When Mg1 Pb1 S4 Sr2 (P2/m) is calculated with LDA, the calculated smallest direct gap is 2.160 eV.

We ran TASK on SrCuBiSe3 (P21/m) and found that its calculated smallest direct gap is 1.334 eV.

We ran HSEsol on RbLi2BN2 (I4/mmm) (on the lattice of KLi2BN2) and found that its calculated smallest direct gap is 4.877 eV.

When Ba1 C1 Cs1 F1 O3 (P-6m2) (at the lattice parameters of CsSrCO3F) is calculated with HSEsol, the calculated smallest direct gap is 6.209 eV.

We ran GGA-PBEsol on Br4 Cs3 Fr1 (Cmmm) (-1.5% (010) biaxial strain) and found that its calculated smallest direct gap is 4.213 eV.

When stishovite (SiO2) (P42/mnm) is calculated with GGA-PBEsol, the calculated smallest direct gap is 5.318 eV. Measurements on it find an optical gap of 8.75 eV (single crystal, 290 K, optical absorption threshold).

When Sr2H3Br (P-3m1) (on the lattice of Ba2H3Br) is calculated with HSE, the calculated smallest direct gap is 2.845 eV.

We ran DD-r2SCANH on Br2 Sr1 (P42/mnm) and found that its calculated smallest direct gap is 7.251 eV.

We ran HSE on Hg1 Se2 Zn1 (P3m1) and found that its calculated smallest direct gap is 0.646 eV.

When Ag1 Cl3 Zn1 (P-31m) is calculated with HSE, the calculated smallest direct gap is 3.972 eV.

We ran optB88-vdW on rhombohedral BaTiO3 (uniaxial strain ∥ [11-20]: +2.25%, transverse dimensions constant) and found that its calculated smallest direct gap is 2.915 eV. In the lab, unstrained BaTiO3 (tetragonal, P4mm) shows a smallest direct gap of 3.05 eV (single crystal, 298 K, from k^2 extrapolation, optical absorption edge).

We ran HSE on Bi2 Br1 Cl1 Mg2 S4 (Cm) and found that its calculated smallest direct gap is 3.232 eV, its harmonic mean of the directional hole effective masses is 1.344 mₑ, its polycrystalline shear modulus in the Voigt-Reuss-Hill approximation is 23.26 GPa, its Hill-averaged Young's modulus is 57.11 GPa, its ν_H is 0.228 and its speed of sound (longitudinal, polycrystalline) is 3.637 km/s.